Calculated properties

When AuPtAg$_{2}$Ba (I4mm) is calculated with PBEsol (remark: without LO-TO splitting), the top optical phonon is 158 cm-1. When Cd$_{3}$Ni$_{2}$Co (P4/mmm) (in the unit cell of CoNi$_{2}$Ga$_{3}$) is calculated with r²SCAN (remark: without LO-TO splitting), the top optical phonon is 325 cm-1. We ran r²SCAN on TaBa$_{2}$RbO$_{5}$ (Immm) (in the unit cell of RbSr$_{2}$TaO$_{5}$) (remark: without LO-TO splitting) and found that its top optical phonon is 776 cm-1. When PtGeS2Se (C2/m) is calculated with r2SCAN+rVV10 (remark: without LO-TO splitting), the top optical phonon is 412 cm-1. We ran PBEsol on ZrGa2 (P6/mmm) (+4.5% shear strain between [0001] and [11-20]) (remark: without LO-TO splitting) and found that its top optical phonon is 300 cm-1. We ran SevenNet-0 (machine-learned potential) on CdCaNH (P6$_{3}$mc) (remark: without LO-TO splitting) and found that its top optical phonon is 1080 cm-1. When NbTaAsP (Pmm2) is calculated with SevenNet-l3i5 (machine-learned potential) (remark: without LO-TO splitting), the top optical phonon is 345 cm-1. When GaInSSe (P6$_{3}$mc) is calculated with rVV10 (remark: without LO-TO splitting), the top optical phonon is 286 cm-1. When Si4GeC3 (P-43m) (-1.6% biaxial strain in the (001) plane) is calculated with optB88-vdW (remark: doubtful: the result may have an error that comes from the set-up or the analysis; without LO-TO splitting), the top optical phonon is 685 cm-1. When zirconium(IV) nitride (Zr$_{3}$N$_{4}$) (R$\bar{3}$m) is calculated with r²SCAN (remark: without LO-TO splitting), the top optical phonon is 687 cm-1. We ran MACE-MPA-0 (machine-learned potential) on IrCoZnGa (F-43m) (remark: without LO-TO splitting) and found that its top optical phonon is 201 cm-1. When BaMgCd (P-6m2) is calculated with r²SCAN (remark: without LO-TO splitting), the top optical phonon is 173 cm-1. We ran PBEsol on chalcopyrite silver gallium selenide (remark: without LO-TO splitting) and found that its top optical phonon is 236 cm-1. In the lab, AgGaSe2 (I-42d) shows a highest zone-centre phonon of 252 cm⁻¹ (by infrared spectroscopy). When InGaS2Se (Cm) (+0.75% biaxial strain in the (001) plane) is calculated with r²SCAN (remark: without LO-TO splitting), the top optical phonon is 325 cm-1. We ran PBEsol on CdMgLa$_{10}$ (I4/mmm) (remark: without LO-TO splitting) and found that its top optical phonon is 204 cm-1. When Hg$_{4}$PbS$_{5}$ (Imm2) is calculated with MACE-MPA-0 (machine-learned potential) (remark: without LO-TO splitting), the top optical phonon is 241 cm-1. We ran PBEsol on In$_{2}$SnGeN$_{4}$ (I$\bar{4}$2m) (remark: without LO-TO splitting) and found that its top optical phonon is 643 cm-1. When Ga$_{2}$C (P6$_{3}$/mmc) is calculated with PET-MAD-S 1.6 (machine-learned potential) (remark: without LO-TO splitting), the top optical phonon is 566 cm-1. We ran SevenNet-0 (machine-learned potential) on CoPt3O6 (Cmmm) (at 8 GPa) (remark: not the ground state; without LO-TO splitting) and found that its top optical phonon is 719 cm-1. We ran r²SCAN on LaMn2Ga2 (I4/mmm) (remark: not the ground state; without LO-TO splitting) and found that its top optical phonon is 208 cm-1. When Ga$_{2}$CuPd (Fm$\bar{3}$m) is calculated with LDA (remark: without LO-TO splitting), the top optical phonon is 170 cm-1. We ran MACE-MPA-0 (machine-learned potential) on CsAgS (P4/nmm) (remark: without LO-TO splitting) and found that its top optical phonon is 207 cm-1. We ran MACE-MPA-0 (machine-learned potential) on LiTa$_{2}$ (P2$_{1}$/m) (remark: without LO-TO splitting) and found that its top optical phonon is 353 cm-1. When WZnSrO$_{5}$ (C2/c) is calculated with HSE06 (remark: without LO-TO splitting), the top optical phonon is 942 cm-1. We ran PET-OMAD-S (machine-learned potential) on SrBa$_{2}$B$_{2}$O$_{6}$ (R$\bar{3}$m) (remark: without LO-TO splitting) and found that its top optical phonon is 1199 cm-1. We ran PBEsol on MgIr2 (Fd-3m) (remark: without LO-TO splitting) and found that its top optical phonon is 277 cm-1. We ran r²SCAN on chalcopyrite CuBS$_{2}$ (remark: without LO-TO splitting) and found that its top optical phonon is 653 cm-1. When PbAlP (R3m) is calculated with PBEsol (remark: without LO-TO splitting), the top optical phonon is 457 cm-1. When Ga$_{2}$AuLa$_{3}$ (P4/mmm) (under biaxial strain of -2.25% in the (001) plane) is calculated with r²SCAN (remark: without LO-TO splitting), the top optical phonon is 140 cm-1. When PtSnTiS$_{6}$ (R3) (under biaxial strain of -2.4% in the (0001) plane) is calculated with HSE06+D3(BJ) (remark: without LO-TO splitting), the top optical phonon is 375 cm-1. When CuYOSe (P4/nmm) is calculated with SevenNet-l3i5 (machine-learned potential) (remark: without LO-TO splitting), the top optical phonon is 502 cm-1. When RbCdCl3 (P63/mmc) (+1.5% biaxial strain in the (10-10) plane) is calculated with HSE06 (remark: without LO-TO splitting), the top optical phonon is 249 cm-1.